* Hf3Mo2WC3N3 (P31m), +2% biaxial strain in the (0001) plane: PBEsol unit-cell parameter a 5.247 Å, cell parameter along the c axis 5.703 Å, density ρ 12.08 g/cm3, average nearest-neighbor distance ⟨dNN⟩ 2.217 Å, shortest center-to-vertex distance in the W coordination polyhedron 2.172 Å, distance from W to its farthest first-shell neighbor 2.200 Å
* LaMnZn2 intermetallic (No. 123), FM spin arrangement: PBE average DOS within approximately ±0.4 eV of the Fermi level 0.794 states/eV per atom, spin polarisation in the vicinity of the Fermi level -17.37 %, largest local spin magnetic moment μ_spin 3.558 Bohr magnetons
* Ni (Fm-3m): PBE elastic stiffness constant C11 271.2 GPa, elastic stiffness constant C12 155.5 GPa, elastic stiffness constant C44 129.2 GPa, ν (Hill average) 0.292, polycrystalline longitudinal sound velocity 6.009 km/s, aggregate shear-wave velocity VS 3.255 km/s [measured: C11 246.5 GPa (fcc), C12 154.9 GPa (fcc, 298 K), C44 124.7 GPa (single crystal, 293 K, adiabatic), Poisson's ratio 0.312 (fcc), longitudinal speed of sound 6040 m/s, or 6.04 km/s (298 K), transverse speed of sound 3 km/s (approximate)]
* InS (C2/m): PET-MAD-S 1.6+D3(BJ) (machine-learned potential) G_VRH 20.16 GPa, Young's modulus (Voigt–Reuss–Hill average) 50.86 GPa, ν (Hill average) 0.262
* MgCuO2 (I41/amd): r2SCAN formation enthalpy -1.83 eV per atom
* ordered Mg0.5Zn0.5O (No. 160), (10-10) in-plane biaxial strain of -1%: PBE static dielectric constant κ 7.7
* niobium monophosphide (No. 187): SCAN average DOS within approximately ±0.2 eV of the Fermi level 0.239 states/eV per atom, average electron speed at the Fermi level 3.343 10⁵ m/s
* spinel CdY2S4, P = 0.5 GPa: r2SCAN+D3(BJ)-ATM volume per atom 25.0 Å³/atom
* barium zirconium titanium oxide (Ba2ZrTiO6) (No. 123), [110] axis strained uniaxially by -3%: r2SCAN volume per atom 13.6 Å³/atom
* orthorhombic calcium titanium trioxide, (001) in-plane biaxial strain of -1%: PBEsol electron band mass 0.74 m_0
* Ge2BiGaTe5 (No. 156), ordering with P3m1 symmetry, 30% of pairs unlike: rev-vdW-DF2 average DOS within approximately ±0.4 eV of the Fermi level 0.344 states/eV per atom, E − E(P3m1 order, 20% unlike pairs) 0.624 meV atom⁻¹
* Ta4GeC3 (No. 215): PET-MAD-S 1.6 (machine-learned potential) elastic stiffness constant C11 237.6 GPa, elastic stiffness constant C12 108.1 GPa, elastic stiffness constant C44 -6.94 GPa
* Bi2SSeTe (No. 10): r2SCAN (remark: doubtful: it includes the strain energy of another functional's geometry) E − E(R3m order, 100% unlike pairs) -0.999 meV atom⁻¹
* Tb3Co4In7 intermetallic (No. 12): PBE volume per atom 20.7 Å³/atom
* antifluorite dilithium telluride, [001] axis strained uniaxially by +0.75%: PBE density ρ 3.386 g/cm3, average nearest-neighbor distance ⟨dNN⟩ 2.825 Å, shortest center-to-vertex distance in the Li coordination polyhedron 2.825 Å, distance from Li to its farthest first-shell neighbor 2.825 Å, average lateral strain -0.186 % [measured: unstrained Li2Te (fluorite, Fm-3m): density 3.39 g/cm³ (X-ray)]
* ordered Ga0.5Al0.5Sb (No. 115), (001) biaxial strain, ε∥ = -3%, ε⊥ = 0: HSE06@PBE calculated bandgap 0.99 eV
* Eu2Co12Ni3Cd2 intermetallic (No. 166): PBE+U calculated band gap on the k-point mesh, which may exceed the true gap (0 if below 0.1 eV) 0.00 eV
* yttrium lutetium oxide (Y3LuO6) (No. 146): PBE electron band mass 0.47 m_0
* ZrMoN2 (P-6m2), -1% uniaxial strain along [1-100]: SCAN average DOS within approximately ±0.2 eV of the Fermi level 0.411 states/eV per atom, average electron speed at the Fermi level 2.624 10⁵ m/s
* CaF2 (Fm-3m): r2SCAN+rVV10 calculated bandgap 7.92 eV [measured: band gap 12.0 eV (approximate value)]
* rock-salt potassium fluoride, (111) in-plane biaxial strain of +3.6%: PBEsol+D3(BJ) volume per atom 18.4 Å³/atom [measured: unstrained KF (Fm-3m): volume 19.11 Å³/atom (diffraction)]
* PbSi9 (I-4), +3.6% shear strain between [110] and [001]: PBE hole effective mass (harmonic mean over directions) 0.208 m_0, strain energy 5.802 meV atom⁻¹, shearing stress (τ) 2.344 GPa
* BiSb3Se6 (R3m): LDA G_VRH 29.95 GPa, Young's modulus (Voigt–Reuss–Hill average) 74.34 GPa, elastic stiffness constant C11 102.4 GPa, elastic stiffness constant C12 28.33 GPa, elastic stiffness constant C13 30.79 GPa, elastic stiffness constant C33 59.03 GPa
* copper chromium fluoride (Cu4CrF7) (No. 160): PBE+U volume per atom 14.9 Å³/atom
* molybdenum telluride (Mo4Te3) (No. 166): LDA volume per atom 19.3 Å³/atom
* HfSiC2 (P3m1): PW91 (remark: doubtful) electron band mass 0.68 m_0
* aluminum gallium nitride (Al5GaN6) (No. 157): PBEsol elastic stiffness constant C13 103.7 GPa, elastic stiffness constant C33 368.4 GPa, elastic stiffness constant C44 106.4 GPa, ν (Hill average) 0.255, theoretical Vickers hardness (Hv, empirical model) 17.74 GPa, polycrystalline longitudinal sound velocity 9.735 km/s
* zinc-blende aluminium arsenide (No. 216), (001) in-plane biaxial strain of +1.5%: PBEsol (remark: without LO-TO splitting) ω_max(Γ) 348 cm-1 [measured: unstrained AlAs (zinc blende, F-43m): highest zone-centre phonon 363 cm⁻¹ (Raman)]
* rhodochrosite (MnCO3) (R-3c), -1.5% biaxial strain in the (10-10) plane: PBE (remark: doubtful) hole effective mass (harmonic mean over directions) 3.379 m_0
* ordered Hf0.25Zr0.75O2 (No. 47): optB88-vdW electron band mass 0.84 m_0
* gallium monosulfide (No. 186), [1-100]–[11-20] shear strain: +3.38%: HSE06@PBE calculated bandgap 2.09 eV [measured: unstrained GaS (phase not stated): band gap 2.5 eV (indirect, bulk)]
* yttrium scandium oxide (Y3ScO6) (No. 146), (10-10) in-plane biaxial strain of +1%: LDA (remark: doubtful) electron band mass 0.68 m_0